{"compound": "tetragonal Mg3Pt2Au", "space_group": "P4/mmm", "system": "(110) plane strained biaxially by +0.75%", "method": "DFT-r2SCAN", "remark": "without LO-TO splitting", "highest optical phonon frequency at Γ [1/cm]": 313}
{"compound": "monoclinic Cs2TiCl4Br2", "space_group": "C2/m", "system": "with the lattice vectors of Cs2HfCl4Br2", "method": "DFT-HSE06", "remark": "without LO-TO splitting", "highest optical phonon frequency at Γ [1/cm]": 329}
{"compound": "monoclinic CsH2As", "space_group": "C2", "method": "r2SCAN+D4", "remark": "without LO-TO splitting", "highest optical phonon frequency at Γ [1/cm]": 2048}
{"compound": "cubic Mg2Si", "space_group": "Fm-3m", "system": "(110) plane strained biaxially by +3%", "method": "DFT-HSE06", "remark": "without LO-TO splitting", "highest optical phonon frequency at Γ [1/cm]": 279, "lab value": "unstrained Mg2Si (Fm-3m): highest zone-centre phonon 267 cm⁻¹ (at 300 K)"}
{"compound": "tetragonal Y2SbO2", "space_group": "I4/mmm", "method": "SevenNet-l3i5 (machine-learned potential)", "remark": "without LO-TO splitting", "highest optical phonon frequency at Γ [1/cm]": 506}
{"compound": "Hf2TiCN", "space_group": "R3m", "method": "DFT-PBEsol", "remark": "without LO-TO splitting", "highest optical phonon frequency at Γ [1/cm]": 607}
{"compound": "cubic BaCaGe2O6", "space_group": "Fm-3m", "method": "DFT-PBEsol", "remark": "without LO-TO splitting", "highest optical phonon frequency at Γ [1/cm]": 762}
{"compound": "trigonal SrBiAsO6", "space_group": "P312", "system": "(0001) plane strained biaxially by +2.4%", "method": "DFT-PBEsol", "remark": "without LO-TO splitting", "highest optical phonon frequency at Γ [1/cm]": 625}
{"compound": "orthorhombic Sn4SSe2Te", "space_group": "Cmmm", "method": "DFT-r2SCAN", "remark": "without LO-TO splitting", "highest optical phonon frequency at Γ [1/cm]": 156}
{"compound": "trigonal TiSnTaSe6", "space_group": "P3m1", "system": "(10-10) plane strained biaxially by -1%", "method": "r2SCAN+D3(BJ)", "remark": "without LO-TO splitting", "highest optical phonon frequency at Γ [1/cm]": 304}
{"compound": "3R-InSe", "system": "+2.4% biaxial strain parallel to (0001), zero out-of-plane strain", "method": "PET-OMat-S+D3(BJ) (machine-learned potential)", "remark": "without LO-TO splitting", "highest optical phonon frequency at Γ [1/cm]": 212, "lab value": "unstrained InSe (γ (3R), R3m): highest zone-centre phonon 225 cm⁻¹ (single crystal, A1 nonpolar mode, Raman scattering)"}
{"compound": "VAu", "space_group": "P4/nmm", "system": "on the lattice of TiAu", "method": "DFT-r2SCAN", "remark": "doubtful; without LO-TO splitting", "highest optical phonon frequency at Γ [1/cm]": 241}